Simulation summary

hybrid DFT (HSE06) gives Cd1 K6 O4 [P63mc] a calculated direct band gap of 3.03 eV.

hybrid DFT (HSE06) gives cubic CaSiO3 perovskite [Pm-3m] a calculated direct band gap of 6.93 eV.

hybrid DFT (HSE06) gives KAsSe2 [Ama2] a calculated direct band gap of 2.60 eV.

hybrid DFT (HSE06) predicts that Bi1 Cl4 Sb1 [P21] has a calculated direct band gap of 2.25 eV.

hybrid DFT (HSE06) gives As2 B1 Rb3 [C2/c] a calculated direct band gap of 2.39 eV.

hybrid DFT (HSE06) predicts that Mg2OsH6 [R-3] has a calculated direct band gap of 4.68 eV.

hybrid DFT (HSE06) predicts that In1 P1 S1 Zn1 [Pca21] has a calculated direct band gap of 2.23 eV, a density ρ of 4.42 g/cc and an E_hull (compound itself excluded from the hull) of 43 meV/atom.

hybrid DFT (HSE06) predicts that Ca1 F2 H1 Rb1 [P4/mmm] has a calculated direct band gap of 6.14 eV.

DFT (PBEsol) predicts that Ca1 Li1 Sb1 [P63mc] has a calculated direct band gap of 0.96 eV.

In experiments on La2 Mo1 O6 (I-42m), the band gap is 3.65 eV (powder, absorption edge from reflection spectrum). hybrid DFT (HSE06) gives La2 Mo1 O6 [I-42m] a calculated direct band gap of 5.14 eV.

As measured, LiBaF3 (Pm-3m) has a band gap of 9.8 eV. hybrid DFT (HSE06) gives cubic perovskite LiBaF3 a calculated direct band gap of 8.75 eV.

hybrid DFT (HSE06) predicts that Cs1 F3 Sn1 [R3c] has a calculated direct band gap of 4.64 eV.